Calculated properties

At the GFN1-xTB (tight binding) level, B2PN (P-4m2, #115) shows a transverse speed of sound in a polycrystal of 7.823 km/s and an elastic Debye temperature of 1240 K.
At the PBE level, Zn2ZrTiO6 (C2/m, #12) (-2% biaxial strain in the (001) plane) shows a hole mass (harmonic mean over directions) of 0.920 m_e, an energy relative to the unstrained cell of 7.087 meV/atom and a mean in-plane stress, positive in tension of -4.487 GPa.
According to PBE, Ba4Ta2O9 (P63/m) (-1.2% biaxial strain in the (0001) plane) has a calculated band gap of 4.15 eV.
At the revPBE level, WN (P6_3mc, #186) (remark: doubtful: the average over energy may be far from the value at the Fermi level itself, and can even change the other way) shows a density of states within about 0.4 eV of the Fermi level of 0.381 states/eV per atom.
At the SevenNet-0 (machine-learned potential) level, Nb3WO8 (C2/m, #12) (-1.5% uniaxial strain along [010]) (remark: doubtful: it relaxed to a cell whose proportions differ from the given one's by over 8%) shows a volume of 12.4 Å³ per atom.
According to PBE, ZrMoO5 (Pm, #6) (-1% biaxial strain in the (010) plane) has a hole mass (harmonic mean over directions) of 1.891 m_e.
According to AM05, ScNbO4 (Cmmm, #65) has a hole mass (harmonic mean over directions) of 2.175 m_e.
According to PBEsol, HgGaSe2Br (P2/m, #10) has an energy of formation of -0.26 eV per atom.
According to rev-vdW-DF2, Sn2Ge2SSe3 (Pm, #6) (at 2 GPa) has a lattice constant a of 4.344 Å, a lattice constant b of 3.952 Å, a lattice constant c of 10.92 Å, a density of 5.771 g/cm³ and a mean distance to the nearest neighbour of 2.632 Å.
At the PBEsol level, Ba2BiTaO6 (R-3) (+1.5% biaxial strain in the (10-10) plane) shows a lattice constant c of 14.87 Å, a density of 7.992 g/cm³, a mean distance to the nearest neighbour of 2.176 Å, a shortest distance from Ta to its first shell of neighbours of 1.996 Å, a longest distance from Ta to its first shell of neighbours of 2.005 Å and a strain normal to the (10-10) plane of -2.127 %.
According to GFN1-xTB (tight binding), SnSi11 (Cm, #8) has a longitudinal speed of sound in a polycrystal of 7.295 km/s, a transverse speed of sound in a polycrystal of 4.036 km/s and an elastic Debye temperature of 473.2 K.
According to SevenNet-0 (machine-learned potential), InGaN2 (P-4m2, #115) has a volume of 13.8 Å³ per atom.
According to HSE06@PBE, BaSr2O3 (P-3m1, #164) has a calculated band gap of 4.30 eV.
At the GW (G₀W₀@PBE) level, Hf2ZrS6 (R-3, #148) (+2% biaxial strain in the (0001) plane) shows a calculated smallest direct gap of 2.519 eV.
At the PBE level, RuCoGaAl (P4mm, #99) shows a volume of 12.8 Å³ per atom.
Measurements on FeNi3 (Cu3Au type, Pm-3m) find a saturation moment per atom of 1.2 μB (0 K, ordered state). At the PBE level, FeNi3 (Cmmm, #65) shows a net moment of 1.14 μB per atom.
As measured, AgSbS2 (C2/c) has a volume of 23.17 Å³/atom (diffraction). At the PBE level, AgSbS2 (R3m, #160) shows a volume of 24.1 Å³ per atom.
At the PBE0 level, LaTaO4 (P-4m2, #115) shows a calculated smallest direct gap of 4.768 eV.
According to PBEsol, InLiTe (Pnma, #62) (on the lattice of NaLiTe) has a calculated band gap of 0.00 eV.
Measurements on PbTe (Fm-3m) find a highest zone-centre phonon of 25.81 cm⁻¹ (rocksalt, single crystal, 100 K, inelastic neutron scattering). According to revTPSS, B1 PbTe (remark: without LO-TO splitting) has a top optical phonon of 46 cm⁻¹.
Experimentally, CuI (zinc blende (gamma), F-43m) has a highest zone-centre phonon of 133.3 cm⁻¹ (single crystal, 10 K, first-order Raman scattering). At the PET-MAD-S 1.6+D3(BJ) (machine-learned potential) level, tetragonal CuI (remark: without LO-TO splitting) shows a top optical phonon of 162 cm⁻¹.
At the PBE level, L12 Mg3Sn shows a volume of 22.6 Å³ per atom.
At the PET-OMat-S (machine-learned potential) level, tetragonal SrRuO3 (I4/mcm, #140) (+2% uniaxial strain along [110]) shows an energy relative to the unstrained cell of 3.084 meV/atom and a uniaxial stress, positive in tension of 3.787 GPa.
At the PBEsol level, RuSTe (Cm, #8) (+2% biaxial strain in the (001) plane, other dimensions held) shows a density of states within about 0.2 eV of the Fermi level of 0.583 states/eV per atom, an energy relative to the unstrained cell of 12.30 meV/atom and a mean in-plane stress, positive in tension of 4.912 GPa.
According to GLLB-SC, Sr2OCl2 (Cmmm, #65) has a mean electron mass of 0.54 electron masses.
As measured, AgInSe2 (I-42d) has a band gap of 1.18 eV. According to rSCAN, chalcopyrite AgInSe2 (I-42d, #122) has a calculated smallest direct gap of 0.305 eV.
At the PBE0@PBE level, TlYS2 (R-3m, #166) (on the lattice of TlBiS2) shows a calculated smallest direct gap of 3.722 eV.
Experimentally, unstrained SiC (alpha, wurtzite, P63mc) has a hole mass of 1 m_e (300 K). At the PBEsol level, 21R-SiC (R3m, #160) (+1.5% uniaxial strain along [0001]) shows a hole mass (harmonic mean over directions) of 0.700 m_e, an energy relative to the unstrained cell of 3.777 meV/atom and a uniaxial stress, positive in tension of 7.809 GPa.
As measured, CaHBr (P4/nmm) has a volume of 19.62 Å³/atom (diffraction). According to PET-OMAD-S (machine-learned potential), CaHBr (P63/mmc) has a volume of 18.3 Å³ per atom.
At the r2SCAN+D3(BJ) level, Mo4S5SeTe2 (P3m1, #156) (at 2 GPa) shows a density of states within about 0.4 eV of the Fermi level of 0.082 states/eV per atom.
At the HSE06@PBE level, HfSiC2 (R3m, #160) shows a calculated smallest direct gap of 2.114 eV.
According to r2SCAN, Mg2TaSb3O12 (Cmm2, #35) has a transverse speed of sound in a polycrystal of 4.036 km/s and an elastic Debye temperature of 595.7 K.